| formula | symmetry | observed | method | remark | net spin moment [μB per atom] |
|---|---|---|---|---|---|
| orthorhombic Sn₃Ru₂La₃ | Cmcm | - | r2SCAN | - | 0.00 |
| ThGeO4 | I41/a | - | r2SCAN | - | 0.00 |
| tetragonal Tl₂Eu₃ | P4/mbm | - | r2SCAN+rVV10 | - | 0.00 |
| cubic DySb | Fm-3m | saturation moment per atom = 5 μB (tetragonally distorted rocksalt, field-induced ferromagnetic, single crystal, 1.8 K, magnetisation) | r2SCAN | 4f moments left out | 0.00 |
| cubic WBaO₃ | Pm-3m | - | r2SCAN+rVV10 | - | 0.00 |
| trigonal HfTe₂ | P-3m1 | - | optB86b-vdW | - | 0.00 |
| hexagonal W₇VS₁₆ | P-6m2 | - | HSE06+D3 | - | 0.02 |
| Cr3Si-type PtTa₃ | - | - | r2SCAN | - | 0.00 |
| hexagonal La₂Si₃O₉ | P6₃/m | - | r2SCAN0 | - | 0.00 |
| orthorhombic Ga₃In₂P₃S₃ | Pmm2 | - | HSE06 | - | 0.00 |
| trigonal V₅Rb₃O₁₄ | P31m | - | r2SCAN | - | 0.00 |
| hexagonal MoNb₃Se₈ | P6₃/mmc | - | r2SCAN+rVV10 | the magnetic order is undecided | 0.00 |
| orthorhombic Ag₃PTe₄ | Pmn2₁ | - | HSE06 | - | 0.00 |
| orthorhombic GaFe₂ | Pnma | - | r2SCAN | - | 1.67 |
| triclinic PbPt₁₇La₂₇ | P1 | - | r2SCAN | - | 0.00 |
| LaBi3O4Br4 | Amm2 | - | r2SCAN+rVV10 | - | 0.00 |
| Ca4YTe5 | I4/mmm | - | r2SCAN+rVV10 | - | 0.00 |
| hexagonal Ga₂Pd₃Ca | P6/mmm | - | r2SCAN | - | 0.00 |
| monoclinic NiTi₁₆Si₃₁ | C2 | - | r2SCAN | - | 0.00 |
| LiHf3Se6 | P-3m1 | - | rev-vdW-DF2 | - | 0.00 |
| AuRhTe4 | P2/m | - | r2SCAN+rVV10 | - | 0.00 |
| tetragonal Ca₅Si₃ | I4/mcm | - | r2SCAN | - | 0.00 |
| monoclinic RbCO₂F | P2₁/m | - | r2SCAN | - | 0.00 |
| orthorhombic Ta₃LuO₉ | Pnma | - | r2SCAN | - | 0.00 |
| Fe2VGa | Fm-3m | - | LDA | - | 0.00 |
| rhombohedral ZrHfCN | R3m | - | r2SCAN+rVV10 | - | 0.00 |
| argyrodite-type TiAg₈S₆ | - | - | r2SCAN+rVV10 | - | 0.00 |
| rhombohedral MoTa₃S₈ | R3m | - | r2SCAN+rVV10 | the magnetic order is undecided | 0.00 |
| NaNi4Zn8 | I4/mmm | - | r2SCAN | - | 0.00 |
| MnP-type RhAs | - | - | r2SCAN | - | 0.00 |
| orthorhombic IrSr | Cmcm | - | r2SCAN | - | 0.00 |
| Ba3Sb2O | Cmcm | - | r2SCAN+rVV10 | - | 0.00 |